Experimentally, ScVO4 (I41/amd) has a volume of 11.72 Å³/atom (diffraction). According to PBEsol, zircon-type scandium orthovanadate (space group I41/amd) has an atomic volume of 12 A^3/atom. At the LDA level, CaAg2Si2 (space group I4/mmm) shows an atomic volume of 18 A^3/atom. At the rMS-RPBEl level, SrMg3SnN4 (space group Cm) ((001)-plane biaxial strain: +1.5%) shows an atomic volume of 15 A^3/atom. According to r²SCAN, MgGa2Te3Se (space group P1) has an atomic volume of 31 A^3/atom.